Simulation summary

Formula	Space group	System	Method	Remark	Cell volume per atom [Å³/atom]	experimental value
SrOCl	C2/m	-	MACE-MPA-0+D3(BJ) (machine-learned potential)	-	20	-
LaCaCu2Ga2	P-3m1	-	DFT (PBEsol)	-	21	-
V4Mo	R-3m	-	hybrid DFT (HSE06)	-	13	-
LaAu3Ge	Cm	-	DFT (PBEsol)	-	21	-
TaPt5	C2/m	(001) biaxial strain, ε = +3%	rVV10	-	17	-
ZnAlAsSe	R3m	-	DFT (r2SCAN)	-	23	-
Cu2SnS3	Imm2	under 6 GPa pressure	r2SCAN+SOC	-	19	Cu2SnS3 (Cc) at ambient pressure: volume = 20.11 Å³/atom (diffraction)
SrPt2SiAl	I-4m2	-	DFT (r2SCAN)	-	19	-
SrFe2O6	P-31m	-	DFT (PBEsol)	not the ground state	12	-
Al6SbAs5	Cm	-	MACE-MPA-0 (machine-learned potential)	-	25	-
CdCN2	R-3m	(0001) biaxial strain, ε = -0.5%	r2SCAN+D3(BJ)-ATM	-	13	unstrained CdCN2 (R-3m): volume = 13.10 Å³/atom (diffraction)
SrRhCoP2	I-4m2	-	hybrid DFT (HSE06)	-	17	-